Calculated properties

We ran r²SCAN-L on zirconium monotelluride in P-6m2 (uniaxial [11-20] strain of +2.4%) and found that its volume is 25 Å³/atom. In the lab, unstrained ZrTe (P-6m2) shows a volume of 23.68 Å³/atom (diffraction).